DFT results

Measurements on PbFCl (P4/nmm) find a = 4.11, c = 7.233 Å (matlockite).
Q: What does r2SCAN give for matlockite (PbFCl) (P4/nmm)?
A: The a-axis lattice constant is 4.107 Å and the unit cell dimension c is 7.246 Å.

Measurements on Ta (Im-3m) find a mean surface energy of 2.5 J/m² (at the melting point).
Task: estimate the PBEsol result for the α-tantalum metal(111) surface (6.6 Å thick).
Answer: surface energy per unit area 3.05 J m-2

Task: estimate the SevenNet-l3i5 (machine-learned potential) result for a C_{N} center in boron nitride (F-43m, no. 216) (sublattice concentration 1/27).
Answer: energy of substitution 3.16 eV

Task: estimate the PBE result for the Ga2SbBi(11-20) surface (R3m, no. 160) (4.5 Å thick).
Answer: mean NN distance 2.682 Å, distance between the top and bottom atomic planes of the slab 3.012 Å and closest atom–atom distance 2.651 Å

Q: What does r2SCAN give for a sheet of SbTaSe4 (Cm) (1 layer)?
A: The WF is 5.51 eV.

Task: estimate the PW91 result for titanium orthosilicate (I-4m2, no. 119) (remark: doubtful).
Answer: hole conductivity effective mass (directional harmonic mean) 4.746 m₀

Q: What does PBE give for a (11-20) film of PtNiAl3 (about 8 Å thick, with Co for the outermost Al)?
A: The spin polarisation near the Fermi level is -49.96 % and the highest spin magnetic moment among all atomic sites is 1.877 Bohr magnetons.

Q: What does PET-MAD-S 1.6 (machine-learned potential) give for a Mo_{Ta}× center (next to 6 N) in TaMoCN (P-6m2, no. 187) (32-atom simulation cell, with respect to the elemental phases)?
A: The formation energy E_f is 1.27 eV.

Q: What does PBE give for Br substituting for Se in PdTeSe (P3m1) (1 in 9)?
A: The DOS near EF (about ±0.4 eV) is 0.451 states/eV per atom.

Task: estimate the PBE result for a neutral Si vacancy (next to 4 Si) in Si2GeSn (P-6m2) (32-atom cell, from the pure elements) (remark: doubtful: it includes the strain energy of another functional's geometry).
Answer: formation energy E_f 2.55 eV

Task: estimate the PBE+D3(BJ) result for a sheet of SbGaSe2Te (Cm, no. 8) (N = 2 layers) (remark: doubtful).
Answer: WF 4.53 eV

Q: What does r2SCAN give for the IrPd2NiGe2(100) surface (P4/nmm, no. 129) (3.7 Å thick)?
A: The DOS near EF (about ±0.2 eV) is 0.669 states/eV per atom.

Experimentally, YTaO4 (P2/c) has an optical gap of 5.1 eV (at an unstated temperature, from absorption and luminescence, on a powder).
Task: estimate the PBE result for the (010) surface of M'-YTaO4 (P2/c) (16.3 Å film).
Answer: calculated bandgap energy 4.13 eV

Q: What does PBE give for the CdIn(010) surface (Cmmm, no. 65) (4.7 Å thick)?
A: The mean NN distance is 3.225 Å, the distance between the top and bottom atomic planes of the slab is 2.571 Å and the closest atom–atom distance is 3.179 Å.

Task: estimate the r²SCAN+rVV10 result for the Ni2PI(100) surface (Pmn2_1, no. 31) (7.0 Å thick).
Answer: WF 4.54 eV

Task: estimate the PBEsol+SOC result for a (001) film of rhodium monogermanide (≈10 Å thick, Ge → As substitution at the outermost Ge sites).
Answer: DOS near EF (about ±0.2 eV) 0.533 states/eV per atom